## FePtNi2 (P2/m)
EAM (force field) results
volume: 11.6 Å³ per atom

## ZrSnSi₄C₂Ge₄ (Pmm2, no. 25), 2 + 2 superlattice
DFT-PBE results
volume: 19.5 Å³ per atom

## AgPt (Pmmn, no. 59), 2 + 2 superlattice
DFT-PBEsol results
volume: 15.7 Å³ per atom

## Si₃Sn (P3m1, no. 156)
GFN1-xTB (tight binding) results
volume: 24.1 Å³ per atom

## Hg₄Se₂TeS (P3m1, no. 156), 2 + 2 superlattice
Stillinger-Weber (force field) results
volume: 28.6 Å³ per atom

## RbAgY₂F₈ (P2₁/m, no. 11), 2 + 2 superlattice
SevenNet-l3i5+D3(BJ) (machine-learned potential) results
volume: 16.1 Å³ per atom

## HgZnSeTe (P3m1, no. 156)
Stillinger-Weber (force field) results
volume: 28.2 Å³ per atom

## chromium (Im3̄m, no. 229)
MEAM (force field) results
volume: 12.0 Å³ per atom
experimental value: volume 11.99 Å³/atom (diffraction)

## Pb₂Sn₂TeSSe₂ (P4/mmm, no. 123), 3 + 3 superlattice
DFT-r2SCAN results
volume: 29.2 Å³ per atom

## AlW₂ (Fmmm, no. 69)
EAM (force field) results
remark: doubtful: it relaxed to a cell whose proportions differ from the given one's by over 8%
volume: 16.7 Å³ per atom

## SiGeC₆ (P4̄m2, no. 115), 2 + 2 superlattice
DFT-r2SCAN results
volume: 8.3 Å³ per atom

## FePdNi2 (P4/mmm)
DFT-PBEsol results
volume: 11.9 Å³ per atom

## MgGeAsP (I2₁2₁2₁, no. 24), 1 + 1 superlattice
DFT-r2SCAN results
volume: 23.3 Å³ per atom

## TaNb₃As₂P₂ (Pmm2, no. 25)
PET-OMAD-S (machine-learned potential) results
volume: 16.4 Å³ per atom

## FeCoPt₂Pd₂Ni₂ (Pmmm, no. 47), 1 + 1 superlattice
MACE-MPA-0 (machine-learned potential) results
volume: 13.6 Å³ per atom

## InGa₃As₂SbP (Pm, no. 6), 2 + 2 superlattice
PET-OMAD-S (machine-learned potential) results
volume: 24.7 Å³ per atom

## Zr2SO (P-6m2)
DFT-PBE results
volume: 15.2 Å³ per atom

## CsRbBr₂ (P4/mmm, no. 123), 1 + 1 superlattice
r2SCAN+SOC results
volume: 37.8 Å³ per atom

## HgZnSeS (P3m1, no. 156)
PET-OMat-S+D3(BJ) (machine-learned potential) results
volume: 24.2 Å³ per atom

## potassium tetrafluoroaluminate (I4̄m2, no. 119)
DFT-PBEsol results
volume: 15.4 Å³ per atom
experimental value: KAlF4 (P4/mbm): volume 13.04 Å³/atom (diffraction)

## Y₂TaNbO₈ (P2, no. 3), 1 + 1 superlattice
DFT-PBEsol results
volume: 12.1 Å³ per atom

## Co2AgCuSn4 (P2/m)
PET-OMat-S (machine-learned potential) results
volume: 19.2 Å³ per atom

## Mg₂Zn₂S₃Se (Cm, no. 8), 4 + 4 superlattice
MACE-MPA-0+D3(BJ) (machine-learned potential) results
volume: 21.8 Å³ per atom

## cubic barium stannate (Pm3̄m, no. 221)
rigid-ion Morse (force field) results
volume: 14.0 Å³ per atom
experimental value: volume 13.87 Å³/atom (diffraction)